First-principles data

GeSe, isolated sheet; HSE06@PBE; calculated band gap 1.25 eV
NbWV2O8 [Cmm2], ε_biax = -1.2% in the (100) plane; DFT-PBEsol; lattice constant a 6.658 Å; lattice constant b 6.609 Å; lattice constant c 5.649 Å; density 6.768 g/cm³; mean distance to the nearest neighbour 1.926 Å; shortest distance from V to its first shell of neighbours 1.867 Å
HfNbSe4, isolated sheet, +1% in-plane uniaxial strain perpendicular to the shortest lattice vector; WC; work function 5.08 eV
rhombohedral CsGeCl3 [R3m], +0.75% biaxial strain in the (0001) plane; DFT-PBE; energy relative to the unstrained cell 0.086 meV/atom; mean in-plane stress, positive in tension 0.112 GPa
Ag2GaFeTe4 [I-4]; DFT (LDA); formation energy -0.02 eV/atom
NdGa3 [Pm-3m]; PET-OMat-S (machine-learned potential); formation energy -0.50 eV/atom
HfTiN2 [Pmmn], -1.5% biaxial strain in the (001) plane; DFT-PBE; volume 10.5 Å³/atom
MnFeNi2 [Cmmm], ε_biax = -1.2% in the (100) plane; MEAM (force field); energy relative to the unstrained cell 3.298 meV/atom; mean in-plane stress, positive in tension -3.840 GPa
KSrCO3F [P-6m2], ε_biax = +1% in the (11-20) plane; PET-MAD-S 1.6 (machine-learned potential); energy relative to the unstrained cell 1.007 meV/atom; mean in-plane stress, positive in tension 0.977 GPa
MgHgIn4S8 [F-43m]; DFT-r2SCAN; lattice constant a 10.87 Å; density 4.860 g/cm³; mean distance to the nearest neighbour 2.547 Å; shortest distance from Mg to its first shell of neighbours 2.490 Å; longest distance from Mg to its first shell of neighbours 2.490 Å
WMoS4 [Cm], ε_biax = -2.4% in the (100) plane; PBE+D3(BJ) (remark: doubtful); electron effective mass 0.49 m_e
In3GaN4 [Pm]; GFN1-xTB (tight binding); volume 16.1 Å³/atom
NaBiTi2O6 [P4mm], ε_biax = +1.5% in the (001) plane; DFT (LDA); lowest optical phonon at the zone centre (negative if imaginary) 22.21 cm⁻¹; mean electronic relative permittivity 6.239; long-wavelength refractive index (mean over directions) 2.498; birefringence (extraordinary less ordinary index) -0.058 [experiment: NaBiTi2O6 (alloy, R3c): refractive index = 2.321 (film, transmission fringes)]
zircon-type HfSiO4; optB88-vdW (remark: doubtful); electron effective mass 3.40 m_e
ZrNbN2 [P-6m2], ε_biax = -1% in the (0001) plane; MACE-MPA-0 (machine-learned potential); lowest optical phonon at the zone centre (negative if imaginary) 175.4 cm⁻¹
YInN2 [P4/mmm]; PET-MAD-S 1.6 (machine-learned potential); volume 13.7 Å³/atom